How well do first-principles methods describe C10H10O3 (P-1)?

Volume. Calculations give 8.82 Å³/atom with r2SCAN+rVV10. Experiment gives 9.52 Å³/atom (100 K, diffraction) and 9.65 Å³/atom (298 K, diffraction).